First-principles data

M'-TaYO$_4$ (P2/c) was studied in HSE06, where its calculated least direct gap equals 6.10 eV. Experiment gives TaYO4 (C2/c) an optical gap of 5.0 eV (single crystal, absorption edge from Tauc plots of polarized transmittance).
Within r2SCAN, a (0001)-oriented PtPd$_2$Rh$_4$ surface (R-3m) is found to have a work function of 5.28 eV.